Computed values

barium monosilicide (Cmcm), axis convention c < a < b; GGA-PBEsol; a 4.945 angstrom; unit-cell parameter b 11.936 angstrom; lattice parameter c 4.072 angstrom [lab value: a = 5.028, b = 11.929, c = 4.131 Å (diffraction, on the paper's own axes)]
polar orthorhombic (Pca21) Hf0.5Zr0.5O2 with Sn on 6.25% of the cation sites, (111) film, equibiaxial strain 0%, one SQS realization, cell contents Hf15Zr15Sn2O64; GGA-PBEsol (remark: not checked against measurements); lattice constant a 5.250 angstrom; b-axis lattice parameter 5.031 angstrom; lattice constant c 5.057 angstrom
wurtzite GaN alloyed with Sr and Sn at 4.17% and 4.17% of the cation sites, respectively, fully relaxed Ga44Sr2Sn2N48 supercell, one special quasi-random structure; GGA-PBEsol (remark: not checked against measurements); lattice constant a 3.227 angstrom; lattice constant c 5.242 angstrom
halite-type Zn0.67Mg0.33O with beryllium replacing 16.7% of the host cations, fully relaxed Zn24Mg16Be8O48 supercell, one special quasi-random structure; r²SCAN (remark: not checked against measurements); lattice constant a 4.223 angstrom
wurtzite GaN alloyed with Mg and Hf at 8.33% and 8.33% of the cation sites, respectively, fully relaxed Ga40Mg4Hf4N48 supercell, one special quasi-random structure; DFT-LDA (remark: not checked against measurements); lattice constant a 3.203 angstrom; lattice constant c 5.153 angstrom
polar orthorhombic (Pca21) HfO2 with Y on 6.25% of the cation sites and Nb on 6.25% of the cation sites, (001) film at +2% biaxial strain, one quasi-random Hf28Y2Nb2O64 cell; r2SCAN+rVV10 (remark: not checked against measurements); lattice constant a 5.345 angstrom; b-axis lattice parameter 5.131 angstrom; lattice constant c 5.000 angstrom
perovskite-type SrTiO3, (111) film at +0.5% biaxial strain, space group Cc, pseudocubic axes a ≤ b ≤ c; DFT-LDA (remark: not checked against measurements); a 3.860 angstrom; unit cell parameter b 3.861 angstrom; lattice parameter c 3.861 angstrom; formula-unit volume 57.53 Å3; average cation–anion–cation bond angle between linked octahedra 170.3 °; greatest deviation of any interaxial angle from 90° 0.4 °
Be-substituted polar orthorhombic HfO2 with Be on 3.12% of cation sites and 1.56% of the O sites vacant to compensate it, (001) film, equibiaxial strain 0%, one SQS realization, cell contents Hf31BeO63; r2SCAN+rVV10 (remark: not checked against measurements); lattice constant a 5.232 angstrom; b-axis lattice parameter 5.032 angstrom; lattice constant c 5.033 angstrom
zinc blende AlN co-doped with 25% Mg and 25% Ti on the cation sites, fully relaxed Al24Mg12Ti12N48 supercell, one special quasi-random structure; r2SCAN+rVV10 (remark: not checked against measurements); lattice constant a 4.500 angstrom
wurtzite AlN alloyed with Ga and Lu at 12.5% and 12.5% of the cation sites, respectively, fully relaxed Al36Ga6Lu6N48 supercell, one special quasi-random structure; r²SCAN (remark: not checked against measurements); lattice constant a 3.192 angstrom; lattice constant c 5.079 angstrom
TiO2 in its rutile form, film orientation: (001), biaxial strain: -0.5%, space group: P42/mnm, axes: ideal rutile cell with a ≤ b; GGA-PBEsol (remark: not checked against measurements; its symmetry isn't settled); a 4.570 angstrom; unit cell parameter b 4.570 angstrom; lattice parameter c 2.948 angstrom; formula-unit volume 30.79 Å3
wurtzite Al0.75Sc0.25N with Y on 8.33% of the cation sites, (0001) film at 0% biaxial strain, one quasi-random Al32Sc12Y4N48 cell; GGA-PBEsol (remark: not checked against measurements); lattice constant a 3.290 angstrom; lattice constant c 5.014 angstrom
polar orthorhombic (Pca21) HfO2 with Tb on 12.5% of the cation sites and compensating vacancies on 3.12% of the O sites, stress-free, one quasi-random Hf28Tb4O62 cell; HSE (remark: not checked against measurements); lattice constant a 5.268 angstrom; b-axis lattice parameter 5.079 angstrom; lattice constant c 5.131 angstrom
wurtzite AlN with Ca on 8.33% of the cation sites and O on 8.33% of the anion sites, stress-free, one quasi-random Al44Ca4N44O4 cell; r2SCAN+rVV10 (remark: not checked against measurements); lattice constant a 3.157 angstrom; lattice constant c 5.000 angstrom
Lu-substituted polar orthorhombic HfO2 with Lu on 6.25% of cation sites and 1.56% of the O sites vacant to compensate it, fully relaxed Hf30Lu2O63 supercell, one special quasi-random structure; r2SCAN+rVV10 (remark: not checked against measurements); lattice constant a 5.238 angstrom; b-axis lattice parameter 5.029 angstrom; lattice constant c 5.067 angstrom
GaN (wurtzite), (0001) film, equibiaxial strain -2% (tensile positive); GGA-PBEsol (remark: not checked against measurements); lattice constant a 3.119 angstrom; lattice constant c 5.236 angstrom
Ni-substituted polar orthorhombic ZrO2 with Ni on 3.12% of cation sites and 1.56% of the O sites vacant to compensate it, fully relaxed Zr31NiO63 supercell, one special quasi-random structure; DFT-LDA (remark: not checked against measurements); lattice constant a 5.208 angstrom; b-axis lattice parameter 5.012 angstrom; lattice constant c 5.041 angstrom
TiO2 in the rutile structure with Ti partially replaced by Al and Ta (1 and 1, respectively, in 8 formula units), lowest-energy config. found, (001) film, ε_biaxial = -2%, SG Cm, ideal rutile axes a ≤ b; GGA-PBEsol (remark: not checked against measurements); a 4.500 angstrom; unit cell parameter b 4.500 angstrom; lattice parameter c 2.989 angstrom; formula-unit volume 30.27 Å3; greatest deviation of any interaxial angle from 90° 0.2 °
noncentrosymmetric orthorhombic Pca2₁ polymorph of ZrO2, (001) film, equibiaxial strain +1% (tensile positive); r2SCAN+rVV10 (remark: not checked against measurements); lattice constant a 5.323 angstrom; b-axis lattice parameter 5.111 angstrom; lattice constant c 5.052 angstrom
TiO2 in the rutile structure with Ti partially replaced by Sc and Sb (4 and 4, respectively, in 8 formula units), lowest arrangement found, stress-free, space group Cmmm, the ideal rutile cell's axes a ≤ b; DFT-LDA (remark: not checked against measurements); a 4.721 angstrom; unit cell parameter b 4.721 angstrom; lattice parameter c 3.118 angstrom; formula-unit volume 34.72 Å3; greatest deviation of any interaxial angle from 90° 2.2 °
pyrite-type copper disulphide; r²SCAN; a 5.784 angstrom [lab value: a = 5.789 Å (diffraction)]
cation-deficient wurtzite AlN with 2.08% of cation sites vacant to compensate Zr on 6.25% of cation sites, (0001) film, equibiaxial strain +3%, one SQS realization, cell contents Al44Zr3N48; r2SCAN+rVV10 (remark: not checked against measurements); lattice constant a 3.243 angstrom; lattice constant c 4.841 angstrom
polar orthorhombic (space group No. 29) Hf0.5Zr0.5O2 with Sc on 6.25% of cation sites, compensating V_O on 1.56% and uncompensated V_O on 1.56% of O sites, fully relaxed Hf15Zr15Sc2O62 supercell, one special quasi-random structure; r²SCAN (remark: not checked against measurements); lattice constant a 5.259 angstrom; b-axis lattice parameter 5.051 angstrom; lattice constant c 5.080 angstrom
Ag2Ba (P6/mmm); r²SCAN; a 4.855 angstrom; lattice parameter c 4.377 angstrom
La–Ga co-doped polar o-phase Hf0.5Zr0.5O2 (Pca2_1) with La on 3.12% and Ga on 3.12% of cation sites, compensated by vacancies on 1.56% of O sites, fully relaxed Hf15Zr15LaGaO63 supercell, one special quasi-random structure; r2SCAN+rVV10 (remark: not checked against measurements); lattice constant a 5.253 angstrom; b-axis lattice parameter 5.031 angstrom; lattice constant c 5.084 angstrom
magnesium-doped ZnO, hexagonal BN-like polymorph with planarity enforced, 16.7% cation-site doping, in-plane lattice fixed to that of wurtzite (0001) at -2% biaxial strain, one Zn40Mg8O48 special quasirandom structure; r²SCAN (remark: not checked against measurements); lattice constant a 3.176 angstrom; lattice constant c 5.208 angstrom
Ti-doped layered hexagonal GaN with charge-compensating cation vacancies (Ti on 12.5%, vacancies on 4.17% of cation sites), layers held flat, fully relaxed Ga40Ti6N48 supercell, one special quasi-random structure; GGA-PBEsol (remark: not checked against measurements); lattice constant a 3.328 angstrom; lattice constant c 4.620 angstrom
Al2Au2Sr (P4/nmm); r²SCAN; a 4.487 angstrom; lattice parameter c 10.550 angstrom
Pt2CdZn (P4/mmm); r²SCAN; a 2.925 angstrom; lattice parameter c 7.269 angstrom [lab value: a = 2.9, c = 7.24 Å (diffraction)]
zinc blende Al0.67Sc0.33N co-doped with 2.08% Mg and 2.08% Hf on the cation sites, fully relaxed Al30Sc16HfMgN48 supercell, one special quasi-random structure; r2SCAN+rVV10 (remark: not checked against measurements); lattice constant a 4.549 angstrom
InAuLu (P-62m); r²SCAN; a 7.672 angstrom; lattice parameter c 3.846 angstrom [lab value: a = 7.635, c = 3.82 Å (Fe2P type, X-ray powder diffraction)]
hexagonal close-packed elemental thallium; RPBE; a 3.688 angstrom; lattice parameter c 5.728 angstrom [lab value: a = 3.456, c = 5.531 Å (alpha, hcp, 293 K)]